Computed values

crystal; symmetry; system; experiment; theory; remark; ω_max(Γ) [cm^-1]
wurtzite GaAs; P63mc; +4.5% shear strain between [0001] and [11-20]; GaAs (P63mc): highest zone-centre phonon 267 cm⁻¹ (nanostructure, Raman scattering at room temperature); HISS; without LO-TO splitting; 280
ScAg2Ga2; I4/mmm; -; -; HSE12s; without LO-TO splitting; 256
As5AlN3P3; P3m1; -; -; PET-OMat-S (machine-learned potential); without LO-TO splitting; 650
Cs2RbAsF6; Fm-3m; +0.8% uniaxial strain parallel to [110]; -; DFT (r2SCAN); without LO-TO splitting; 479
Ba2LaRuO6; R-3; +2% uniaxial strain parallel to [11-20]; -; PET-OMat-S (machine-learned potential); "not the ground state; without LO-TO splitting"; 696
In7As2Sb5; R3m; +1.5% axial strain along [11-20] at fixed cross-section; -; DFT-PBEsol; without LO-TO splitting; 200
Zn3Hg3Se2S4; Cm; -; -; hybrid DFT (HSE06); without LO-TO splitting; 315
ZrPdGa; P-6m2; -; -; DFT-PBEsol; without LO-TO splitting; 225
In5P2As3; Cm; under 3 GPa; -; hybrid DFT (HSE06); without LO-TO splitting; 342
KHClI; Pm; -; -; DFT (LDA); without LO-TO splitting; 1519
Ni5Al3; Cmmm; ε_biax = +3% in the (010) plane; -; DFT (LDA); without LO-TO splitting; 386
4H-SiC; P63mc; +3% shear strain between [0001] and [1-100]; unstrained SiC (3-layer polytype, F-43m): highest zone-centre phonon 795 cm⁻¹ (Raman); DFT (r2SCAN); without LO-TO splitting; 929
IrPdAl4; C2/m; -; -; MACE-MPA-0 (machine-learned potential); without LO-TO splitting; 407
SnGe12Si3; P3m1; -; -; PET-OMAD-S (machine-learned potential); without LO-TO splitting; 383
Ti3TeSe5; P31m; -; -; rVV10; without LO-TO splitting; 276
Ni3In; P63/mmc; +4.5% biaxial strain in the (11-20) plane, other dimensions held; -; DFT-PBEsol; without LO-TO splitting; 232
Ba2SrAs2; P-3m1; -; -; DFT (r2SCAN); without LO-TO splitting; 144
CdZn2SeTe2; I-4m2; -; -; DFT (r2SCAN); without LO-TO splitting; 193
In2Al4AsSb5; P3m1; same cell size and shape as Ga2Al4AsSb5; -; DFT-PBEsol; without LO-TO splitting; 367
GaB3As3P; P3m1; -; -; DFT (r2SCAN); without LO-TO splitting; 717
Au2ZnGeS4; I-42m; -; -; SG4; without LO-TO splitting; 349
Hg4S3Se; Cm; -; -; Stillinger-Weber (force field); without LO-TO splitting; 346
InGa2BP4; Pm; -; -; DFT (r2SCAN); without LO-TO splitting; 625
AgHgPO4; Pc; -; -; SevenNet-l3i5+D3(BJ) (machine-learned potential); "doubtful: it relaxed to a cell whose proportions differ from the given one's by over 8%; without LO-TO splitting"; 969